Crystal, Space group, Theory, Cell volume per atom [Å^3/atom], measured
tetragonal AgTi, P4/mmm, PET-MAD-S 1.6 (machine-learned potential), 17, volume 17.17 Å³/atom (diffraction)